Simulation summary

Task: estimate the LDA result for NiAs-type BiPt.
Answer: volume 22.5 Å³/atom
As measured, it has a volume of 22.13 Å³/atom (diffraction).

Task: estimate the PBE+D3(BJ) result for ordered Al₀.₅In₀.₅N [P3m1, trigonal].
Answer: volume 10.7 Å³/atom

Q: What does GGA-PBE give for HfSi₃O₈ [Immm, orthorhombic]?
A: The volume is 9.3 Å³/atom.

Q: What does SevenNet-0 (machine-learned potential) give for Sr₂SbNbO₆ [P4/mmm, tetragonal]?
A: The volume is 14.6 Å³/atom.